GaInSe3 (space group Cc, #9)
functional: r2SCAN
volume: 28 Å³/atom

Pd3Pt (space group Cmmm, #65)
functional: PET-MAD-S 1.6 (machine-learned potential)
volume: 15 Å³/atom

GaIn3Sb4 (space group R-3m, #166)
functional: HSE06
volume: 27 Å³/atom

Al4AsSb3 (space group P-4m2)
functional: r2SCAN
volume: 28 Å³/atom

HgK2SiS3Se (space group Cm, #8)
functional: PBEsol+D3
volume: 25 Å³/atom

Y3PdCd2 (space group P4/mmm)
functional: PBEsol
volume: 24 Å³/atom

Fr2TlInI6 (space group Fm-3m)
functional: PET-MAD-S 1.6+D3(BJ) (machine-learned potential)
volume: 46 Å³/atom

arsenopyrite-type FeAsTe
functional: HISS
volume: 18 Å³/atom

Rh2Al3 (space group P-3m1, #164)
functional: PET-OMat-S (machine-learned potential)
volume: 16 Å³/atom

MoNb (space group Fd-3m, #227)
functional: HSE06
volume: 16 Å³/atom

Ca2WS5 (space group C2)
functional: r2SCAN
volume: 27 Å³/atom

Cd2MgS3 (space group Cmc2_1, #36)
functional: PET-MAD-S 1.6 (machine-learned potential)
volume: 24 Å³/atom

Cd3SSe2 (space group I-4m2, #119)
functional: Stillinger-Weber (force field)
volume: 27 Å³/atom

AlB3P2Sb2 (space group Cmm2, #35)
functional: HSE06
volume: 17 Å³/atom

Pb3SnSe3Te (space group R3m, #160)
functional: PBEsol
volume: 31 Å³/atom

BaPbTe2 (space group R-3m)
functional: MS1
volume: 39 Å³/atom

Zn2AlBiO6 (space group R3)
functional: PBEsol
volume: 11 Å³/atom

La2Ag3Zn (space group Cm)
functional: HSE06
volume: 24 Å³/atom

BiYO2Se (space group I4mm, #107)
functional: r2SCAN
volume: 18 Å³/atom

LuSb2O4Cl (space group P4/mmm, #123)
functional: MACE-MPA-0 (machine-learned potential)
volume: 15 Å³/atom

YSc3InN5 (space group Imm2)
functional: HSE06
volume: 12 Å³/atom

IrNaCs2Cl6 (space group Fm-3m, #225), -0.8% uniaxial strain along [110]
functional: rev-vdW-DF2
volume: 27 Å³/atom

YGe2 (space group P6/mmm, #191)
functional: PET-OMat-S (machine-learned potential)
volume: 22 Å³/atom

As2Se3 (space group P-3m1)
functional: rVV10
volume: 25 Å³/atom
measured: As2Se3 (P21/c): volume 25.93 Å³/atom (diffraction)

Ru7PdSi4 (space group I-42m, #121)
functional: PBEsol
volume: 14 Å³/atom

Zn3MgNa2Rb2As4 (space group Fmm2, #42), at 3 GPa
functional: HSE06
volume: 23 Å³/atom

Sc2N (space group P6_3mc, #186), +1.2% biaxial strain in the (11-20) plane
functional: LDA
volume: 16 Å³/atom

BiN2F5 (space group Immm, #71)
functional: rVV10
volume: 18 Å³/atom

CuNi2PdSc4 (space group R-3m, #166)
functional: PET-OMAD-S (machine-learned potential)
volume: 16 Å³/atom

NbSrNO2 (space group I4cm, #108)
functional: r2SCAN
volume: 13 Å³/atom

BiNaSTe (space group R3m, #160)
functional: HSE06
volume: 28 Å³/atom

RuNb2 (space group P4/mmm, #123)
functional: PBEsol
volume: 16 Å³/atom